Simulation summary

crystal, space group, system, method, result, measured
eta-TiNi3, P6_3/mmc, -, MEAM (force field), volume 12.0 Å³ per atom, volume 11.67 Å³/atom (diffraction)
Ge2RhVTe6, R3, "nanosheet, thickness of 2 layers", PBE+D3(BJ), work function 4.83 eV, -